Simulation summary

BiSbO2Se (Cmmm), -2.25% biaxial strain in the (001) plane by MACE-MPA-0 (machine-learned potential) → volume 17.7 Å³/atom
triclinic C23H11F5O2S2 (P-1, #2), external pressure of 2 GPa by PET-OMat-S+D3(BJ) (machine-learned potential) → volume 9.5 Å³/atom; vs lab value: C23H11F5O2S2 (P-1) at ambient pressure: volume 11.21 Å³/atom (293 K, diffraction)